## lithium fluoride
PET-OMAD-S (machine-learned potential) results
compression modulus: 86 GPa
observed: bulk modulus 69.6 GPa

## Sr2AgAuAs2 (P-6m2)
PET-OMat-S (machine-learned potential) results
compression modulus: 52 GPa

## NbMo2 (I4/mmm)
DFT (PBE) results
compression modulus: 230 GPa

## CdZn5STe5 (P3m1)
Stillinger-Weber (force field) results
compression modulus: 57 GPa